Calculations on Zn<sub>2</sub>Mg<sub>2</sub>SSe<sub>3</sub> (P-42<sub>1</sub>m, No. 113) with SevenNet-0+D3(BJ) (machine-learned potential) yield a V/N of 23.4 Å³/atom.
With PBEsol, we obtain for the tantalum boride Ta<sub>3</sub>B<sub>4</sub> (Immm, No. 71) a V/N of 10.2 Å³/atom. As measured, Ta3B4 (Immm) has a volume of 10.30 Å³/atom (diffraction).
With r2SCAN, we obtain for the calcium sodium selenide CaNa<sub>2</sub>Se<sub>2</sub> (P-3m1, No. 164) a V/N of 25.6 Å³/atom.
With PBEsol, we obtain for SbPSe (P4/nmm) a V/N of 21.6 Å³/atom.